When V₃Se₄ (space group C2/m, no. 12) is calculated with r2SCAN+rVV10, the theoretical band gap is 0.0 eV. When Ga₄GeO₇ (space group Pmn2₁, no. 31) is calculated with HSE06, the theoretical band gap is 4.1 eV. When Ruddlesden-Popper barium orthostannate is calculated with HSE06, the theoretical band gap is 4.4 eV. We ran r²SCAN on PdCrTiO6 (space group P42nm) and found that its theoretical band gap is 0.3 eV. When Ag₂ZnGeTe₄ (space group I4̄, no. 82) is calculated with HSE06, the theoretical band gap is 0.9 eV. We ran HSE06 on SrMn₄O₈ (space group P2₁/c, no. 14) and found that its theoretical band gap is 2.5 eV. When SrY₂F₈ (space group C2/m, no. 12) is calculated with HSE06, the theoretical band gap is 9.9 eV. When Ge₃Se₄ (space group P2₁2₁2₁, no. 19) (start: HSE06) is calculated with GW (G0W0 from HSE06), the theoretical band gap is 1.3 eV. We ran r2SCAN+rVV10 on zirconium nitride bromide (ZrNBr) (space group R3̄m, no. 166) and found that its theoretical band gap is 1.7 eV. When BaAg₂SiS₄ (space group I222, no. 23) is calculated with r²SCAN, the theoretical band gap is 1.4 eV. Measurements on BaAg2SiS4 (I-42m) find a band gap of 2.2 eV (powder, diffuse reflectance). We ran HSE06 on Sc₂OSe₂ (space group Pnma, no. 62) and found that its theoretical band gap is 2.1 eV. When CaBeSi₂As₄ (space group I4̄, no. 82) is calculated with HSE06, the theoretical band gap is 1.5 eV. We ran r²SCAN on Y2MnAl3 (space group R-3m) and found that its theoretical band gap is 0.0 eV. When Gd2Ni2O5 (space group P4/mmm) is calculated with HSE06, the theoretical band gap is 2.0 eV. We ran r2SCAN+U on iron vanadate (FeVO₄) (space group I4₁md, no. 109) and found that its theoretical band gap is 1.3 eV. As measured, FeVO4 (phase I, P-1) has a band gap of 2.1 eV. When InGeTe₃ (space group P3̄1m, no. 162) is calculated with HSE06, the theoretical band gap is 1.1 eV.